DFT results

tetragonal InS in I4/mcm; DFT-PBEsol; average volume per atom: 24.2 Å^3/atom [experiment: InS (Pnnm): volume = 23.29 Å³/atom (diffraction)]
orthorhombic PbGe3O8 in Cmmm; MACE-MPA-0 (machine-learned potential); lowest ω_opt(Γ) (< 0 if imaginary): 91.77 1/cm
hexagonal TiMoS4 in P-6m2; DFT (LDA); single-crystal elastic constant C44: 11.21 GPa
rhombohedral Ti4NbN5 in R-3m; DFT (LDA); N(E) within ~0.2 eV of EF: 0.383 states/eV per atom
rhombohedral BaAl2TiO6 in R32; DFT-PBE; harmonic average of the effective mass of holes over crystal directions: 1.000 m_0
orthorhombic BaSrZr2O6 in Pmm2; DFT-PBE; effective mass of electrons: 0.56 m_0
Mo3WS4Se4, sheet; DFT-HSE06 (remark: doubtful); IP: 5.61 eV
YInGa2O6 in P-3m1, +3% biaxial strain in the (0001) plane; DFT (LDA); effective mass of electrons: 0.29 m_0
trigonal VSi5C6 in P3m1, spins alternating (10-10) planes; DFT-PBEsol; total magnetic moment per atom: 0.00 μ_B/atom
thiospinel CuIr2S4 in Fd-3m, -4.5% biaxial strain in the (001) plane; DFT-PBE; theoretical density: 8.200 g cm⁻³; average nearest-neighbour interatomic distance: 2.306 Å; d_min(S–first shell): 2.289 Å; distance from S to its farthest first-shell neighbor: 2.383 Å; lattice strain Δd/d0 of the (001) planes: 4.521 % [experiment: unstrained CuIr2S4 (cuproiridisite, Fd-3m): density = 7.84 g/cm³]
tetragonal ZrSiN2 in P4/mmm; PET-MAD-S 1.6 (machine-learned potential); single-crystal elastic constant C44: 61.70 GPa; Poisson's ratio (Voigt–Reuss–Hill average): 0.287; longitudinal sound velocity vl (polycrystalline): 7.809 km/s; transverse acoustic velocity vT in polycrystalline form: 4.271 km/s; ΘD (elastic): 632.6 K
BiSb5Se3Te6, 2D sheet, +0.75% uniaxial strain along a shortest lattice vector; DFT-PBEsol; IP: 5.03 eV
Heusler Co2MnGa; DFT-r2SCAN; computed band gap Eg: 0.00 eV [experiment: band gap = 0 eV (a metal, no gap)]
rhombohedral CaFe2TiO6 in R3; MACE-MPA-0 (machine-learned potential); single-crystal elastic constant C44: 55.15 GPa; Poisson's ratio (Voigt–Reuss–Hill average): 0.329; longitudinal sound velocity vl (polycrystalline): 7.404 km/s; transverse acoustic velocity vT in polycrystalline form: 3.741 km/s; ΘD (elastic): 554.5 K
hexagonal NaLaNi4Si2 in P-6m2; DFT-PBEsol; average volume per atom: 17.0 Å^3/atom
tetragonal SnSi9 in I-4, on the lattice of GeSi9; GFN1-xTB (tight binding) (remark: without LO-TO splitting); ω_max(Γ): 477 1/cm